Task: estimate the r2SCAN result for Be5Ni6Si4 (P31m, No. 157).
Answer: average volume per atom 11 Å³/atom

Task: estimate the r2SCAN+rVV10 result for Rb2SiTe3 (P-1, No. 2).
Answer: density 4.02 g/cc and cohesive energy 3.12 eV atom⁻¹

Task: estimate the HSE06 result for NaZnF3 (R3c).
Answer: calculated minimum direct energy gap 6.36 eV

Task: estimate the r2SCAN result for Be3Ni2Co2Ge (R-3m, No. 166).
Answer: formation energy per atom -0.3 eV atom⁻¹

Task: estimate the r2SCAN result for SrPdH2F (P4/mmm).
Answer: density 5.46 g/cc, energy above the convex hull of competing phases 248 meV/atom, cohesive energy 3.63 eV atom⁻¹ and Fermi-level density of states 0.09 per eV per atom

Q: What does mBJ give for AgBiSBr2 (Cmcm)?
A: The calculated minimum direct gap minus fundamental gap with the modified Becke–Johnson potential is 0.00 eV.

Q: What does r2SCAN+rVV10 give for β-GaS?
A: The average volume per atom is 22 Å³/atom.
Experiment gives GaS (P63/mmc) a volume of 21.57 Å³/atom (diffraction).

Q: What does the Bethe-Salpeter equation (on r2SCAN's bands) give for anticotunnite Li2S?
A: The BSE binding energy of the lowest singlet exciton is 0.481 eV, the energy of the first bright exciton relative to the lowest singlet exciton is 243 meV, the splitting between the lowest singlet and the first non-dark singlet is 243 meV, the total oscillator strength of the first bright excitonic transition is 10.74 per nm³, the polarization-maximized oscillator strength of the lowest bright excitonic transition is 32.2 per nm³ and the singlet–triplet energy gap ΔE_ST is 143.5 meV.

Task: estimate the r2SCAN result for AgPtYLu (F-43m, No. 216).
Answer: formation energy per atom -0.8 eV atom⁻¹

Task: estimate the Boltzmann equation in PET-MAD, on a structure that the potential relaxed and DFT didn't result for Hg2GeO4 (Fddd) (temperature: 300).
Answer: four-phonon scattering rate normalized to the total rate for heat-carrying phonons at 300 K (BTE with MLP force constants) 12 % and thermal-conductivity-weighted median phonon mean free path at 300 K from the BTE with a machine-learning interatomic potential 14.8 nm

Q: What does HSE06 give for Th2PON (Amm2, No. 38)?
A: The calculated minimum direct energy gap is 1.55 eV, the density is 8.71 g/cc and the energy above the convex hull of competing phases is 64 meV/atom.

Task: estimate the strained cells' stresses (r2SCAN+rVV10) result for BiLiTe2 (R-3m, No. 166) (temperature: 300, carriers: holes, doping: 19).
Answer: longitudinal modulus used as AMSET input 63 GPa

Q: What does r2SCAN give for Mg3GaN3 (R3m)?
A: The formation energy per atom is -0.8 eV atom⁻¹.

Q: What does r2SCAN+rVV10 give for CsSbF4 (Pmmn, No. 59)?
A: The net spin moment is 0.0 Bohr magnetons per atom.

Q: What does PBE give for Li2Ba3CuAs3 (P-6m2)?
A: The net spin moment is 0.0 Bohr magnetons per atom.

Task: estimate the r2SCAN result for La3Ba2P3H4 (I4/mmm, No. 139).
Answer: average volume per atom 24 Å³/atom